First-principles data

DFT (PBEsol) predicts that NaFeO2 (sodium ferrite) (R-3m, no. 166) (spin-unpolarized) (remark: doubtful: it includes the strain energy of another functional's geometry) has an energy relative to the ferromagnetic start of -3.16 meV per Fe atom.

DFT (PBEsol) predicts that Ga4NPAs2 (I-4, no. 82) (biaxially strained by -1% in the (001) plane) has a lattice constant a of 5.278 Å, a lattice constant c of 10.57 Å, a density of 5.345 g/cm³, a mean distance to the nearest neighbour of 2.145 Å, a shortest distance from P to its first shell of neighbours of 2.334 Å and a longest distance from P to its first shell of neighbours of 2.334 Å.

DFT (PBEsol) gives PtTl4 (Im-3m, no. 229) (at p = 2 GPa) a bulk modulus of 60 GPa.

HSE06@PBE predicts that Cd2ZnS3 (C2, no. 5) (biaxially strained by +2% in the (001) plane) has a calculated smallest direct gap of 2.212 eV.

CHGNet 0.3.0 (machine-learned potential) gives RuIr (R-3m, no. 166) (shear strain of +1.2% between the [0001] and [1-100] directions) an energy relative to the unstrained cell of 0.398 meV/atom and a shear stress of 0.776 GPa.

DFT-LDA predicts that In6AlBN8 (P-42m) (remark: doubtful: it includes the strain energy of another functional's geometry) has an energy of formation of -0.57 eV/atom.

SevenNet-0 (machine-learned potential) predicts that KLaHf2O6 (Pmm2, no. 25) has a lowest optical phonon at the zone centre (negative if imaginary) of 29.00 cm⁻¹.

DFT (PBE) gives cubic barium stannate (Pm-3m, no. 221) a calculated band gap of 0.43 eV. In the lab, it shows a band gap of 3.17 eV (cubic perovskite, single crystal, 5 K, optical absorption).

r²SCAN+rVV10 predicts that SrMgO2 (P4/mmm) has a hole mass (harmonic mean over directions) of 1.053 m_e.

r²SCAN+D3(BJ) predicts that CsCl-type SrCd has a volume of 32.1 Å³/atom. When SrCd (Pm-3m) is measured, the volume is 32.07 Å³/atom (diffraction).

DFT (PBE) predicts that MgZnO2 (Pmm2) (Pmm2 order) has a calculated band gap of 1.60 eV. In experiments on Mg0.5Zn0.5O (alloy), the band gap is 4.5 eV (film, metastable solid solution).

PBE+D3 predicts that Bi3Sb (Pm, no. 6) (ε_[001] = +2.25%, uniaxial) has an energy relative to the unstrained cell of 2.498 meV/atom and a uniaxial stress, positive in tension of 0.961 GPa.

MACE-MPA-0 (machine-learned potential) predicts that Sn2GeSi2 (R3m) has a volume of 26.3 Å³/atom.

DFT (PBE) predicts that AgGaS2 (silver gallium sulfide) (R3m, no. 160) has a density of 5.121 g/cm³, a mean distance to the nearest neighbour of 2.456 Å, a lattice constant a of 3.618 Å, a lattice constant c of 20.74 Å and a mean distance from the Ag site to its 5 nearest neighbours of 2.775 Å. When AgGaS2 (I-42d) is measured, the density is 4.7 g/cm³.

DFT (PBEsol) gives HfTa2C3 (Cmmm, no. 65) a density of states within about 0.4 eV of the Fermi level of 0.279 states/eV per atom and an energy relative to the I4/mmm order of -4.548 meV/atom.

DFT (PBEsol) predicts that CsCl-type YZn (under biaxial strain of +2% in the (111) plane, other dimensions fixed) has a mean distance to the nearest neighbour of 3.048 Å, a shortest distance from Zn to its first shell of neighbours of 3.048 Å and a longest distance from Zn to its first shell of neighbours of 3.102 Å.